DFT results

trigonal zinc silicon nitride (space group No. 156) by GW (G0W0 from LDA) → calculated smallest valence-to-conduction band gap at the same k-point 2.027 eV
trigonal Bi2Te (space group No. 164), on the lattice of Sb2Te by HSE03 (remark: doubtful: the step to a band edge, which was taken from another method's bands, may not hold here) → calculated bandgap energy 0.00 eV
scotlandite (lead sulfite) by PBEsol → harmonic mean of the directional hole effective masses 2.676 m0
hexagonal ErMn6Sn6 (space group No. 191) by PBE → formation enthalpy -0.12 eV/atom
double perovskite BYNO, +1.5% biaxial strain in the (001) plane, other dimensions held by r2SCAN → average nearest-neighbor distance 2.232 angstrom, distance from barium to the closest atom in its first coordination shell 3.016 angstrom, longest Ba–X distance (X = first-shell neighbor) 3.038 angstrom
β-rhenium tetrachloride, +1% uniaxial strain along [001] by PBE+D3(BJ) → cell length a 6.097 angstrom, length of lattice vector b 6.514 angstrom, unit cell dimension c 12.25 angstrom, theoretical density 4.507 g/cm³, average nearest-neighbor distance 2.339 angstrom, distance from chlorine to the closest atom in its first coordination shell 2.276 angstrom [experimental value: ReCl4 (P2/c): a = 6.362, b = 6.273, c = 12.165 Å (X-ray diffraction, on the paper's own axes)]
tetragonal Br6Cs2CuIn (space group No. 139) by HSE06 → calculated smallest valence-to-conduction band gap at the same k-point 1.928 eV
orthorhombic ordered Ge0.25Si0.75O2 (space group No. 65), -0.8% biaxial strain in the (001) plane by PBE → average electron effective mass 0.43 m0